PBE predicts that Ga₆PAs₅ (Cm, monoclinic) has a length of lattice vector a of 6.987 Å, a lattice parameter b of 12.10 Å, a lattice parameter c of 6.987 Å, a crystal density of 4.912 g/cc, a ⟨dNN⟩ of 2.445 Å and a β angle of the conventional unit cell of 109.4 degrees. HSE03 predicts that a cubic BN(110) slab (7.7 Å thick) has an IP of 7.36 eV. PBE+D3(BJ) gives a sheet of Bi4SSeTe4 (C2/m) (2 layers) a ⟨dNN⟩ of 3.029 Å, a distance between the outermost atomic planes of 17.15 Å and an average layer-to-layer distance of 9.921 Å. PBE gives wurtzite CdTe (P6₃mc, hexagonal) a calculated maximum gap around the Fermi energy of 0.609 eV and a calculated electronic gap between occupied and empty levels of 0.609 eV. Measurements on CdTe (wurtzite, P63mc) find a band gap of 1.53 eV (nanostructure, micro-photoluminescence). PBE+D3(BJ) gives a sheet of ZrSnS4 (P2/m) (3 layers) a cleavage energy Ecl of 0.37 J/m². PBE gives a neutral P-on-Zn antisite in LiZnP (F-43m) (24-atom cell) (remark: doubtful) a total spin magnetic moment of the cell of 0.259 μ_B and a maximum spin magnetic moment on a single atom of 0.029 μ_B. PET-MAD-S 1.6 (machine-learned potential) predicts that the (110) surface of AlSb (F-43m) (13.2 Å film) has a surface formation energy of 0.66 J/m². PBE gives a Cu substitutional on Au in CoAuSi₂ (Pmn2₁, orthorhombic) (x_Cu = 25%) (remark: doubtful: the average over energy may be far from the value at the Fermi level itself, and can even change the other way) a density of electronic states g(E) within roughly 0.4 eV on either side of the Fermi level of 0.321 states/eV per atom. SevenNet-0 (machine-learned potential) predicts that Sn₂GeSiO₈ (C2, monoclinic) has a cell volume per atom of 17.7 Å³ per atom. CHGNet 0.3.0 (machine-learned potential) gives tetragonal WO₃ (P4/nmm, tetragonal) a single-crystal elastic constant C44 of 46.56 GPa, a νH of 0.290, a polycrystalline longitudinal sound velocity of 6.386 km/s, a transverse wave speed cT in a polycrystalline solid of 3.474 km/s and an elastic Debye temperature θD of 473.5 K. In the lab, WO3 (phase not stated) shows a Debye temperature of 380 K (1 to 55 K, calorimetric, heat capacity). optB88-vdW predicts that Mo₂S₃Se (P2₁/m, monoclinic) has a hole conductivity effective mass (directional harmonic mean) of 0.856 mₑ. HSE06 gives Sn substituting for As (site 5 of 5) in Ga3Al3PAs5 (P3m1) (20% Sn) (remark: doubtful) a total spin magnetic moment of the cell of 0.002 μ_B and a maximum spin magnetic moment on a single atom of 0.000 μ_B. HSE06 predicts that the (010) surface of GeSi3 (P21/m) (5.8 Å film, hydrogen-capped) has an electron affinity (EA) of 2.76 eV. PBE predicts that Bi substituting for S (next to 3 Mo) in MoHfS4 (P-6m2) (25% Bi) has a density of electronic states g(E) within roughly 0.4 eV on either side of the Fermi level of 0.565 states/eV per atom. PBE gives Pt₈SiGe₃ (P4/mmm, tetragonal) a density of electronic states g(E) within roughly 0.4 eV on either side of the Fermi level of 0.277 states/eV per atom, an ω_max(Γ) of the simulation cell of 338.6 1/cm and a formation energy referenced to the I4/mmm phases of Pt₂Si and Pt₂Ge of 2.494 meV atom⁻¹. rev-vdW-DF2 predicts that a sheet of TaMoS4 (Cm) (2 layers) has an E_vac − EF of 6.19 eV.